{"compound": "Ag2Te", "space_group": "I4/mmm", "method": "PBE+D3", "mean atomic volume [Å3/atom]": 24.9, "lab value": "Ag2Te (P21/c): volume = 22.56 Å³/atom (297 K, diffraction)"}
{"compound": "Nb2Cr2Ni2C", "space_group": "I-4m2", "method": "DFT (PBE)", "mean atomic volume [Å3/atom]": 12.6}
{"compound": "IrPdSi4Ti2", "space_group": "Pm", "system": "(001) plane strained biaxially by +3%", "method": "MACE-MPA-0 (machine-learned potential)", "mean atomic volume [Å3/atom]": 14.5}
{"compound": "N3NbTa2", "space_group": "P3", "system": "-1.6% [11-20] uniaxial strain", "method": "r2SCAN meta-GGA", "mean atomic volume [Å3/atom]": 11.3}
{"compound": "GeI3K", "space_group": "R3m", "method": "PET-OMat-S (machine-learned potential)", "mean atomic volume [Å3/atom]": 46.2}
{"compound": "BiInO3", "space_group": "R32", "method": "SevenNet-0 (machine-learned potential)", "mean atomic volume [Å3/atom]": 15.1, "lab value": "BiInO3 (Pna21): volume = 13.99 Å³/atom (diffraction)"}
{"compound": "As3CHf3Zr", "space_group": "Amm2", "method": "DFT (PBE)", "mean atomic volume [Å3/atom]": 18.3}
{"compound": "SnS", "space_group": "F-43m", "method": "CHGNet 0.3.0 (machine-learned potential)", "mean atomic volume [Å3/atom]": 33.6, "lab value": "SnS (Pnma): volume = 24.31 Å³/atom (diffraction)"}